DFT results

Calculations on CaSb$_2$Zn$_2$ [P$\bar{3}$m1, trigonal] (at a pressure of 1.5 GPa) with r²SCAN yield a V/N of 24.8 Å3/atom. In the lab, CaSb2Zn2 (P-3m1) at ambient pressure shows a volume of 25.50 Å³/atom (diffraction).

With revPBE+D3(BJ), we obtain for fluorite-type GeO$_2$ a V/N of 9.2 Å3/atom. In experiments on GeO2 (P42/mnm), the volume is 9.26 Å³/atom (diffraction).

With SevenNet-l3i5 (machine-learned potential), we obtain for NiAs-type SnCu [P63/mmc] (+1.2% biaxial strain in the (0001) plane) a strain energy E$_s$ of 1.940 meV/atom and a mean biaxial stress (tension positive) of 1.320 GPa.

Calculations on L10 PtZn [P4/mmm] with GGA-PBEsol yield a Debye temperature from elastic constants of 304.0 K.